Calculated properties

| Crystal | Space group | Method | Result | expt. |
|---|---|---|---|---|
| Mg6Sn2Si | Immm | r²SCAN | mean electronic permittivity 14.49 | - |
| Sr2SiS4 | P21/m | r²SCAN | mean electronic permittivity 4.37 | - |
| 3R-S2W | - | r²SCAN | mean electronic permittivity 10.70; mean static permittivity 10.7; mean polar phonon 47 meV; mean phonon 35 meV | electronic permittivity 19 (3R, in the basal plane, 298 K, derived from reflectance at 0.83 um) |
| Sr2ZrO4 | Pbam | r²SCAN | mean electronic permittivity 3.80; mean static permittivity 24.5; mean polar phonon 61 meV; mean phonon 37 meV | - |
| Ca10O25P6 | P-6 | r²SCAN | mean electronic permittivity 2.80 | - |
| tetragonal SrTiO3 | I4/mcm | r²SCAN | mean electronic permittivity 5.60; mean polar phonon 87 meV; mean phonon 40 meV | SrTiO3 (Pm-3m): electronic permittivity 6.1 (refractive index squared) |
| MgC2 | P42/mnm | r²SCAN | mean electronic permittivity 3.91 | - |
| Ba2AgCuS2F2 | P-4m2 | r²SCAN | mean electronic permittivity 4.83 | - |
| HfO3Sr | Cmcm | r²SCAN | mean electronic permittivity 4.08 | - |
| delafossite CuInO2 | R-3m | r²SCAN | mean electronic permittivity 5.00; mean static permittivity 8.1; mean polar phonon 61 meV; mean phonon 39 meV | - |
| Ge5Te4S | Imm2 | r2SCAN+rVV10 and r2SCAN | mean electronic permittivity 38.52 | - |
| As4Cd2SiSn | I-4 | r2SCAN+rVV10 and r2SCAN | mean electronic permittivity 12.61 | - |
| AgInSeTe | Cc | r²SCAN | mean electronic permittivity 9.20; mean static permittivity 11.9; mean polar phonon 22 meV; mean phonon 14 meV | - |
| MoSe2Te4W2 | P3m1 | r2SCAN+rVV10 and r2SCAN | mean electronic permittivity 13.38 | - |
| Bi4GeS7 | Cm | r2SCAN+rVV10 and r2SCAN | mean electronic permittivity 14.14 | - |
| BeCu2SnTe4 | I-4 | r2SCAN+rVV10 and r2SCAN | mean electronic permittivity 13.18 | - |
| AuScTe2 | P-421m | r2SCAN+rVV10 and r2SCAN | mean electronic permittivity 16.38 | - |
| ZnS | P3m1 | r²SCAN | mean electronic permittivity 5.42 | ZnS (cubic, F-43m): electronic permittivity 5.13 |
| orthorhombic GeS | - | r²SCAN | mean electronic permittivity 10.60; mean static permittivity 17.8; mean polar phonon 37 meV; mean phonon 23 meV | electronic permittivity 14.8 (along c), static permittivity 25.1 (along c) |
| AuIn5Te8 | C2 | r2SCAN+rVV10 and r2SCAN | mean electronic permittivity 10.43 | - |
| ordered GeSe0.25S0.75 | Pm | r2SCAN+rVV10 and r2SCAN | mean electronic permittivity 12.35 | - |
| 2H-MoSe2 | - | r²SCAN | mean electronic permittivity 12.80; mean static permittivity 13.1; mean polar phonon 37 meV; mean phonon 25 meV | electronic permittivity 17.1 (2H, in the basal plane, infrared reflectivity), static permittivity 17.8 (2H, in the basal plane, infrared reflectivity) |
| Ag2SSe3SnSr | P1 | r2SCAN+rVV10 and r2SCAN | mean electronic permittivity 7.30 | - |
| AsBiMg2O6 | Cmcm | r²SCAN | mean electronic permittivity 3.43 | - |
| O7Sc3Ta | C2221 | r²SCAN | mean electronic permittivity 4.69 | - |
| GeNb(PO4)3 | R3c | r²SCAN | mean electronic permittivity 3.11 | - |
| ordered BaTe0.5Se2.5 | Cm | r2SCAN+rVV10 and r2SCAN | mean electronic permittivity 12.96 | - |
| CaO8S2Sr | P-3m1 | r²SCAN | mean electronic permittivity 2.40 | - |
| Sr4Al6CrO16 | I-4m2 | r²SCAN | mean electronic permittivity 2.64 | - |